Simulation summary

When Zr2CO (R-3m, #166) is calculated with GGA-PBEsol, the volume is 12.4 Å³/atom. When Ti6AlSb2 (P-62m, #189) is calculated with GGA-PBEsol, the energy of formation is -0.44 eV/atom. We ran HSE12s on Ti2Co2Al (Immm, #71) and found that its volume is 13.3 Å³/atom. We ran r²SCAN on Ca6Pd2SbAu3 (Immm, #71) and found that its density is 6.791 g/cm³, its mean distance to the nearest neighbour is 3.057 Å, its lattice constant a is 5.053 Å, its lattice constant b is 7.340 Å, its lattice constant c is 15.37 Å and its mean distance from Pd to its 8 nearest neighbours is 3.114 Å. We ran r2SCAN+D4 on Cs4KCuO2Se (P4/mmm, #123) and found that its volume is 34.1 Å³/atom. When Sn2GeSe2S (Cm, #8) is calculated with PET-MAD-S 1.6 (machine-learned potential) (remark: doubtful: it relaxed to a cell whose proportions differ from the given one's by over 8%), the bulk modulus is 28 GPa. When L12 HfIr3 is calculated with AM05, the theoretical band gap is 0.00 eV. When scandium aluminate (ScAlO3) (R-3c, #167) is calculated with GGA-PBEsol, the energy of formation is -3.27 eV/atom. When Ga3Al4N7 (R3m, #160) is calculated with GGA-PBEsol, the energy of formation is -1.07 eV/atom. We ran PBEsol+D3(BJ) on boron monoselenide (BSe) (P-3m1, #164) and found that its theoretical smallest direct gap is 2.868 eV. We ran r2SCAN+SOC on Mg2SnZn2Te5 (Imm2) and found that its volume is 33.7 Å³/atom. We ran PET-MAD-S 1.6 (machine-learned potential) on Sr2F2ClBr (P4mm) and found that its shear modulus (Hill average) is 23.73 GPa, its Young's modulus (Hill average) is 60.48 GPa, its elastic constant C11 is 87.72 GPa, its elastic constant C12 is 29.03 GPa, its elastic constant C13 is 34.52 GPa and its elastic constant C33 is 47.28 GPa. When Al3PSb2 (I-4m2, #119) is calculated with AM05, the theoretical band gap is 0.84 eV. When tetragonal lead titanate (P4mm, #99) (+4.5% shear strain between [110] and [001]) is calculated with N12-SX, the theoretical smallest direct gap is 4.220 eV. We ran vdW-DF-cx on ordered Ti0.5Zr0.5Ni (Amm2, #38) (on the lattice of ScZrNi2) and found that its density of states within about 0.2 eV of the Fermi level is 0.978 states/eV per atom and its mean Fermi velocity is 2.421 10⁵ m/s. When molybdenum dinitride (MoN2) (P-6m2, #187) (at 10 GPa) is calculated with MS2, the theoretical smallest direct gap is 1.298 eV. When chalcopyrite magnesium silicon phosphide is calculated with r²SCAN, the energy of formation is -0.53 eV/atom. When D022 tantalum trialuminide is calculated with LDA, the density of states within about 0.4 eV of the Fermi level is 0.182 states/eV per atom. When Sc2HfPd (P4/mmm, #123) is calculated with r²SCAN, the volume is 20.4 Å³/atom. We ran PET-OMat-S (machine-learned potential) on Hf2Cu2Si2AsP (P4mm, #99) and found that its bulk modulus is 130 GPa. We ran MS-PBEl on ScNaF4 (P4/mmm, #123) and found that its energy of formation is -3.45 eV/atom. When ordered PtS0.5Se0.5 (P-4m2, #115) is calculated with PET-OMAD-S (machine-learned potential), the lowest optical phonon at the zone centre (negative if imaginary) is 97.81 cm⁻¹. We ran HISS on delta′-niobium nitride (+1.5% uniaxial strain along [1-100], other dimensions held) and found that its theoretical band gap is 0.00 eV. In the lab, unstrained NbN (δ, cubic, Fm-3m) shows a band gap of 0 eV (a metal, no gap). When Hg2MgZn3S4Se2 (Pm, #6) is calculated with HSE, the density is 5.372 g/cm³, the mean distance to the nearest neighbour is 2.433 Å, the lattice constant a is 6.976 Å, the lattice constant b is 4.023 Å, the lattice constant c is 10.27 Å and the β of the conventional cell is 103.1 °. We ran r2SCAN-L on antifluorite lithium oxide (+1.6% biaxial strain in the (110) plane) and found that its volume is 8.1 Å³/atom. Experimentally, unstrained Li2O (Fm-3m) has a volume of 8.23 Å³/atom (diffraction). We ran PET-OMat-S (machine-learned potential) on rock-salt niobium carbide (Fm-3m, #225) and found that its volume is 11.4 Å³/atom. Experiment gives NbC (Fm-3m) a volume of 11.16 Å³/atom (diffraction). When α′-Ag3In (Pm-3m, #221) is calculated with GGA-PBEsol, the volume is 17.7 Å³/atom. When Ag3In (Pm-3m) is measured, the volume is 17.79 Å³/atom (diffraction). When K4ZnP2 (R-3m, #166) is calculated with evGW0@r2SCAN, the theoretical smallest direct gap is 2.422 eV. When HfTiGe2O8 (Cmm2, #35) (on the lattice of HfSnGe2O8) is calculated with r²SCAN, the mean distance to the nearest neighbour is 1.934 Å and the mean distance from the Ti site to its 6 nearest neighbours is 1.995 Å. We ran LDA on K3AlGa2Sb3H3 (Cm, #8) and found that its mean electron mass is 0.09 m_e. We ran MACE-MPA-0 (machine-learned potential) on LaAuGaAl2 (Imm2) (remark: without LO-TO splitting) and found that its top optical phonon is 319 cm-1. We ran PET-OMAD-S (machine-learned potential) on RbAgS (P63/mmc, #194) (remark: without LO-TO splitting) and found that its top optical phonon is 207 cm-1.